{"compound": "TiSn2O4", "space_group": "P42/mbc", "method": "HSE06 hybrid DFT", "cell parameter a [angstrom]": 8.539, "lattice constant c [angstrom]": 5.912, "ρ [g/cm³]": 5.382, "average nearest-neighbor distance [angstrom]": 2.003, "experiment": "a = 8.492, c = 5.923 Å (X-ray diffraction)"}
{"compound": "1T-niobium disulfide", "space_group": "P-3m1", "system": "-0.5% strain applied along the [0001] axis", "method": "r²SCAN+D3(BJ)", "cell parameter a [angstrom]": 3.366, "lattice constant c [angstrom]": 5.835, "ρ [g/cm³]": 4.554, "average nearest-neighbor distance [angstrom]": 2.470, "shortest Nb nearest-neighbour distance [angstrom]": 2.470, "maximum first-shell Nb–neighbour separation r_max [angstrom]": 2.470, "experiment": "NbS2 (P-3m1): a = 3.42, c = 5.938 Å (film, 293 K, synchrotron powder XRD); unstrained NbS2 (rhombohedral, R3m): density 4.4 g/cm³ (298 K)"}
{"compound": "Al2Ni2PtCu", "space_group": "Amm2", "system": "-1.6% strain applied along the [001] axis", "method": "r2SCAN meta-GGA", "cell parameter a [angstrom]": 3.632, "b-axis length [angstrom]": 3.757, "lattice constant c [angstrom]": 10.92, "ρ [g/cm³]": 9.582, "average nearest-neighbor distance [angstrom]": 2.515, "shortest Cu nearest-neighbour distance [angstrom]": 2.526}
{"compound": "HfPbS3", "space_group": "R3c", "system": "(0001) in-plane biaxial strain of -0.8%", "method": "HSE06 hybrid DFT", "cell parameter a [angstrom]": 6.863, "lattice constant c [angstrom]": 17.36, "ρ [g/cm³]": 6.779, "average nearest-neighbor distance [angstrom]": 2.574, "shortest Pb nearest-neighbour distance [angstrom]": 2.946, "maximum first-shell Pb–neighbour separation r_max [angstrom]": 2.947, "experiment": "unstrained HfPbS3 (orthorhombic, Pnma): density 6.84 g/cm³ (X-ray density)"}
{"compound": "SnIn3Cu2", "space_group": "Cmmm", "method": "r2SCAN meta-GGA", "cell parameter a [angstrom]": 4.282, "b-axis length [angstrom]": 14.28, "lattice constant c [angstrom]": 4.180, "ρ [g/cm³]": 7.668, "average nearest-neighbor distance [angstrom]": 2.738}
{"compound": "InBi (indium bismuthide)", "space_group": "P4/nmm", "method": "r2SCAN meta-GGA", "cell parameter a [angstrom]": 4.874, "lattice constant c [angstrom]": 5.305, "ρ [g/cm³]": 8.532, "average nearest-neighbor distance [angstrom]": 3.088, "shortest Bi nearest-neighbour distance [angstrom]": 3.088, "maximum first-shell Bi–neighbour separation r_max [angstrom]": 3.088, "experiment": "a = 5.014, c = 4.784 Å (tetragonal)"}
{"compound": "NiPtTi2Si2", "space_group": "R3m", "method": "r2SCAN meta-GGA", "cell parameter a [angstrom]": 4.040, "lattice constant c [angstrom]": 19.82, "ρ [g/cm³]": 7.213, "average nearest-neighbor distance [angstrom]": 2.426, "shortest Pt nearest-neighbour distance [angstrom]": 2.504, "maximum first-shell Pt–neighbour separation r_max [angstrom]": 2.552}
{"compound": "In2GaTeSe2", "space_group": "Cm", "system": "-3% uniaxial strain along [100]", "method": "HSE06+D3", "cell parameter a [angstrom]": 20.42, "b-axis length [angstrom]": 4.071, "lattice constant c [angstrom]": 9.008, "ρ [g/cm³]": 5.394, "average nearest-neighbor distance [angstrom]": 2.608, "shortest Te nearest-neighbour distance [angstrom]": 2.629}
{"compound": "Hf2Mn3Fe", "space_group": "R-3m", "method": "DFT (PBEsol)", "cell parameter a [angstrom]": 4.817, "lattice constant c [angstrom]": 12.10, "ρ [g/cm³]": 11.84, "average nearest-neighbor distance [angstrom]": 2.555}
{"compound": "MnBr2", "space_group": "C2/m", "method": "rVV10", "cell parameter a [angstrom]": 6.703, "b-axis length [angstrom]": 3.868, "lattice constant c [angstrom]": 6.173, "ρ [g/cm³]": 4.456, "average nearest-neighbor distance [angstrom]": 2.702, "angle β between the conventional lattice vectors a and c [degrees]": 90.22, "experiment": "MnBr2 (P-3m1): density 4.38 g/cm³ (given as specific gravity)"}
{"compound": "Ni4TiHf2Ge4", "space_group": "Immm", "system": "-0.8% strain applied along the [010] axis", "method": "r2SCAN meta-GGA", "cell parameter a [angstrom]": 3.889, "b-axis length [angstrom]": 6.363, "lattice constant c [angstrom]": 12.75, "ρ [g/cm³]": 9.788, "average nearest-neighbor distance [angstrom]": 2.457, "shortest Ge nearest-neighbour distance [angstrom]": 2.347}
{"compound": "MoNb2TaS8", "space_group": "Pmm2", "system": "external pressure of 0.5 GPa", "method": "r²SCAN+D3(BJ)", "cell parameter a [angstrom]": 3.287, "b-axis length [angstrom]": 12.11, "lattice constant c [angstrom]": 5.701, "ρ [g/cm³]": 5.263, "average nearest-neighbor distance [angstrom]": 2.441, "shortest S nearest-neighbour distance [angstrom]": 2.424}